According to PET-OMat-S (machine-learned potential), Hf₄CN₃ (space group P-3m1, #164) has an isotropic shear modulus μ (Hill approximation) of 143.3 GPa, a Young's modulus (Voigt–Reuss–Hill average) of 356.1 GPa, an elastic stiffness c11 of 449.5 GPa, an elastic stiffness c12 of 143.4 GPa, an elastic stiffness c13 of 93.73 GPa and an elastic stiffness c33 of 515.2 GPa.
According to rVV10, Au₄Se₄BrCl₃ (space group P1, #1) has an isotropic shear modulus μ (Hill approximation) of 8.81 GPa, a Young's modulus (Voigt–Reuss–Hill average) of 23.47 GPa, a maximum phonon frequency at Γ (simulation cell) of 315.6 cm^-1, a mixing energy relative to AuSeCl and AuSeBr in the P-1 structure of 0.543 meV atom⁻¹, a Poisson's ratio νH in the Hill approximation of 0.331 and a longitudinal sound velocity vl (polycrystalline) of 2.319 km s⁻¹.
At the MACE-MPA-0 (machine-learned potential) level, ScZn₃InO₆ (space group R3m, #160) shows an isotropic shear modulus μ (Hill approximation) of 46.24 GPa, a Young's modulus (Voigt–Reuss–Hill average) of 124.0 GPa, an elastic stiffness c11 of 203.7 GPa, an elastic stiffness c12 of 121.3 GPa, an elastic stiffness c13 of 77.46 GPa and an elastic stiffness c33 of 208.0 GPa.
At the MACE-MPA-0 (machine-learned potential) level, Cu₃AlS₄ (space group I-42m, #121) shows an isotropic shear modulus μ (Hill approximation) of 24.94 GPa, a Young's modulus (Voigt–Reuss–Hill average) of 67.44 GPa, an elastic stiffness c11 of 93.72 GPa, an elastic stiffness c12 of 66.77 GPa, an elastic stiffness c13 of 67.08 GPa and an elastic stiffness c33 of 94.42 GPa.
According to GFN1-xTB (tight binding), ordered AlP₀.₆As₀.₄ (space group I-4m2, #119) has an isotropic shear modulus μ (Hill approximation) of 34.38 GPa, a Young's modulus (Voigt–Reuss–Hill average) of 88.42 GPa, an elastic stiffness c11 of 122.8 GPa, an elastic stiffness c12 of 30.64 GPa, an elastic stiffness c13 of 53.84 GPa and an elastic stiffness c33 of 97.82 GPa.
At the SevenNet-l3i5 (machine-learned potential) level, CsTlIn₂I₄ (space group P2/m, #10) shows an isotropic shear modulus μ (Hill approximation) of 2.69 GPa, a Young's modulus (Voigt–Reuss–Hill average) of 7.48 GPa, a Poisson's ratio νH in the Hill approximation of 0.389, a longitudinal sound velocity vl (polycrystalline) of 1.787 km s⁻¹, an aggregate shear-wave velocity VS of 0.760 km s⁻¹ and a θD^el of 70.46 K.
At the PET-OMAD-S (machine-learned potential) level, TiAl₃ (titanium trialuminide) (space group Pmmm, #47) shows an isotropic shear modulus μ (Hill approximation) of 56.10 GPa, a Young's modulus (Voigt–Reuss–Hill average) of 140.7 GPa, a Poisson's ratio νH in the Hill approximation of 0.254, a longitudinal sound velocity vl (polycrystalline) of 7.107 km s⁻¹, an aggregate shear-wave velocity VS of 4.079 km s⁻¹ and a θD^el of 536.9 K. As measured, TiAl3 (tI8, I4/mmm) has a shear modulus of 93 GPa (polycrystal, average of single-crystal constants). As measured, TiAl3 (I4/mmm) has a Young's modulus of 215 GPa, a Poisson's ratio of 0.196 (ultrasonic pulse echo) and a Debye temperature of 681 K (single crystal, 295 K, from elastic constants, ultrasonic velocities).
At the PBEsol level, Ag₂HgGeSe₄ (space group I-42m, #121) shows an isotropic shear modulus μ (Hill approximation) of 14.59 GPa, a Young's modulus (Voigt–Reuss–Hill average) of 40.29 GPa, an elastic stiffness c11 of 67.34 GPa, an elastic stiffness c12 of 50.10 GPa, an elastic stiffness c13 of 51.00 GPa and an elastic stiffness c33 of 67.80 GPa.
According to SevenNet-l3i5 (machine-learned potential), Ca₂CuAuN (space group P4/mmm, #123) has an isotropic shear modulus μ (Hill approximation) of 29.41 GPa, a Young's modulus (Voigt–Reuss–Hill average) of 75.72 GPa, an elastic stiffness c11 of 91.95 GPa, an elastic stiffness c12 of 27.26 GPa, an elastic stiffness c13 of 40.80 GPa and an elastic stiffness c33 of 154.2 GPa.
At the SevenNet-0 (machine-learned potential) level, Zr4GaN2S (space group P-6m2) shows an isotropic shear modulus μ (Hill approximation) of 53.61 GPa, a Young's modulus (Voigt–Reuss–Hill average) of 142.8 GPa, an elastic stiffness c11 of 194.4 GPa, an elastic stiffness c12 of 88.34 GPa, an elastic stiffness c13 of 123.4 GPa and an elastic stiffness c33 of 239.4 GPa.
At the SevenNet-l3i5 (machine-learned potential) level, TiIrNiZn (space group I-4m2, #119) shows an isotropic shear modulus μ (Hill approximation) of 41.89 GPa, a Young's modulus (Voigt–Reuss–Hill average) of 117.1 GPa, an elastic stiffness c11 of 224.6 GPa, an elastic stiffness c12 of 146.0 GPa, an elastic stiffness c13 of 196.2 GPa and an elastic stiffness c33 of 247.3 GPa.
At the PET-OMAD-S (machine-learned potential) level, HgZn₄Te₃S₂ (space group P1, #1) shows an isotropic shear modulus μ (Hill approximation) of 23.66 GPa, a Young's modulus (Voigt–Reuss–Hill average) of 62.03 GPa, a maximum phonon frequency at Γ (simulation cell) of 295.2 cm^-1, a mixing energy relative to HgZn₄S₅ and HgZn₄Te₅ in the I-4 structure of 25.45 meV atom⁻¹, a Poisson's ratio νH in the Hill approximation of 0.311 and a longitudinal sound velocity vl (polycrystalline) of 3.792 km s⁻¹.